Calculated properties

Crystal, Space group, System, Theory, Remark, Volume [Å³ per atom], measured
orthorhombic Hf₃C, #71, -, DFT-r2SCAN, -, 18.3, -
tetragonal Sn₃Ge₂C, #119, under uniaxial strain of +2% in the [001] direction, HSE12s, -, 24.0, -
cubic In₂Ti₆N, #225, -, r2SCAN-L, -, 16.2, -
tetragonal Co₈W, #139, -, DFT-HSE06, doubtful, 12.2, -
AgScSnO4, I-4, -, vdW-DF3-opt1, -, 17.5, -
AgCu2, I4/mcm, -, DFT (LDA), -, 14.1, -
tetragonal CaCu₂GeTe₄, #121, "biaxial ε_∥ = -2.4%, (100) plane", DFT-HSE06, -, 30.1, -
cubic KNaTe, #216, -, DFT-PBEsol, -, 38.2, KNaTe (Pnma): volume 33.78 Å³/atom (diffraction)